First-principles data

## triclinic CsOH·4H2O (P1)
r²SCAN+rVV10 results
volume per atom: 9 Å³/atom

## rhombohedral F6 Sr1 Ti1 (R3)
PBE0 results
volume per atom: 17 Å³/atom

## tetragonal Be2 N2 Zn1 (I-4m2)
r2SCAN results
volume per atom: 9 Å³/atom

## trigonal Cl1 Na1 O4 (P3121)
PBE results
volume per atom: 15 Å³/atom
observed: Cl1 Na1 O4 (Cmcm): volume = 13.58 Å³/atom (diffraction)

## monoclinic NaSbS2 (C2/c)
r²SCAN+rVV10 results
volume per atom: 24 Å³/atom
observed: NaSbS2 (P-1): volume = 23.95 Å³/atom (diffraction)

## monoclinic Ge2 Mn3 O8 (C2)
r²SCAN+U results
volume per atom: 11 Å³/atom

## tetragonal Fe5 Mn3 (P4/mmm)
r2SCAN results
volume per atom: 12 Å³/atom

## monoclinic Mo1 Se4 Ta1 (Pm)
r²SCAN+rVV10 results
volume per atom: 21 Å³/atom

## wolframite-type InTaO4
r2SCAN results
volume per atom: 12 Å³/atom
observed: volume = 11.98 Å³/atom (diffraction)

## monoclinic Au1 F5 Xe1 (Cm)
r²SCAN+D4 results
volume per atom: 17 Å³/atom

## tetragonal Al1 Ca2 Fe1 O3 P1 (P4/nmm)
r2SCAN results
volume per atom: 13 Å³/atom

## rhombohedral Dy1 Se2 Tl1 (R-3m)
r²SCAN+rVV10 results
volume per atom: 28 Å³/atom

## tetragonal Ba1 Cs2 I4 (I-42d)
r²SCAN+rVV10 results
volume per atom: 47 Å³/atom

## orthorhombic F1 S1 Tb1 (Pnma)
PBE results
volume per atom: 17 Å³/atom
observed: F1 S1 Tb1 (P4/nmm): volume = 16.55 Å³/atom (diffraction)

## orthorhombic Al1 Li5 Si2 (Pmmn)
PBE results
volume per atom: 16 Å³/atom

## orthorhombic Cu1 Ge1 Rb1 S3 (P2221)
r²SCAN+rVV10 results
volume per atom: 22 Å³/atom

## rhombohedral Lu1 Mg2 O6 Ta1 (R3)
HSE06 results
volume per atom: 11 Å³/atom

## Mn2Pt5Zn (P4mm)
r2SCAN results
volume per atom: 15 Å³/atom

## orthorhombic Bi1 Na1 S4 Sn1 (Pnma)
r2SCAN results
volume per atom: 24 Å³/atom

## orthorhombic La1 Pt2 Sc1 (Cmcm)
r2SCAN results
volume per atom: 21 Å³/atom

## tetragonal Al1 F4 Rb1 (P4/mbm)
r2SCAN results
volume per atom: 14 Å³/atom
observed: volume = 13.75 Å³/atom (diffraction)

## monoclinic Ni1 Te1 W1 (P21/m)
PBE results
volume per atom: 20 Å³/atom

## Tl3AlTe3 (P-1)
r2SCAN results
volume per atom: 35 Å³/atom

## rhombohedral Cr1 Mo1 O3 (R3c)
r²SCAN+U results
volume per atom: 11 Å³/atom

## tetragonal Al1 B1 Ba1 O4 (I-4)
r2SCAN results
volume per atom: 14 Å³/atom

## tetragonal Li1 Pr1 S2 (I41/amd)
r2SCAN results
volume per atom: 23 Å³/atom

## Ca2CrWO6 (P21/c)
r²SCAN+U+rVV10 results
volume per atom: 11 Å³/atom

## cubic Au1 Rb1 (Fm-3m)
HSEsol results
volume per atom: 42 Å³/atom
observed: Au1 Rb1 (Pm-3m): volume = 34.41 Å³/atom (293 K, diffraction)

## hexagonal Au1 La1 Si1 (P63/mmc)
r2SCAN results
volume per atom: 23 Å³/atom

## monoclinic Cl4 Sn1 (P21/c)
r²SCAN+rVV10 results
volume per atom: 30 Å³/atom

## tetragonal Al1 Au1 Cu2 (P4/nmm)
r2SCAN results
volume per atom: 14 Å³/atom

## monoclinic B3 O6 V1 (C2/c)
r²SCAN+U results
volume per atom: 11 Å³/atom